First-principles data

## scheelite-type calcium molybdate (#88), Cu$_{\mathrm{Ca}}$, substituted fraction x = 1/4
r²SCAN results
lattice constant a: 5.171 Å
lattice constant c: 11.48 Å
mean distance from the doped site to its 8 nearest neighbours: 2.454 Å
change in volume per atom: -1.498 %

## SnGe2 (C2/m)
r²SCAN results
lattice constant a: 18.43 Å
lattice constant b: 4.230 Å
lattice constant c: 8.460 Å
density: 5.463 g/cm³
mean distance to the nearest neighbour: 2.528 Å
β of the conventional cell: 103.3 °

## Ge$_3$Si (#12)
r²SCAN results
lattice constant a: 25.98 Å
lattice constant b: 3.972 Å
lattice constant c: 6.864 Å
β of the conventional cell: 95.00 °

## double perovskite LiLa$_2$RuO$_6$
r²SCAN results
remark: not the ground state
lattice constant a: 5.548 Å
lattice constant b: 5.648 Å
lattice constant c: 9.599 Å
measured: a = 5.553, b = 5.601 Å (295 K, powder X-ray diffraction, on the paper's own axes)